Calculated properties

With DFT-PBE, we obtain for monoclinic K2TeI6 (space group P21/c) a volume per atom of 45.6 Å^3/atom. Calculations on BaTi₂N₂Se₂ (space group Immm) with DFT-r2SCAN yield a volume per atom of 18.5 Å^3/atom. With r2SCAN+D4, we obtain for Ga₂HfTe₄ (space group P3m1) a density of 6.26 g/cc and a decomposition energy (negative if stable) of 7 meV/atom. Calculations on ReCoB (space group Pnma) (spin-unpolarized) with DFT-r2SCAN yield a volume per atom of 9.8 Å^3/atom. Measurements on ReCoB (Pnma) find a volume of 9.94 Å³/atom (diffraction). Calculations on CaMgCu₂As₂ (space group P4/nmm) with DFT-HSE06 yield a calculated smallest valence-to-conduction band separation at the same k-point of 0.40 eV, a density of 5.20 g/cc and a decomposition energy (negative if stable) of 50 meV/atom. Calculations on LaZn5 (space group P6/mmm) with DFT-r2SCAN yield a density of 7.22 g/cc, a decomposition energy (negative if stable) of 0 meV/atom and a density of states at the Fermi energy of 0.35 per eV per atom. With r2SCAN+rVV10, we obtain for Li₂CdCl₄ (space group C2) a net magnetization of 0.00 Bohr magnetons per atom. Calculations on LaCuAs (space group P6₃/mmc) with DFT-PBE yield a density of 7.08 g/cc, an energy of cohesion of 4.51 eV atom⁻¹ and a density of states at the Fermi energy of 0.94 per eV per atom.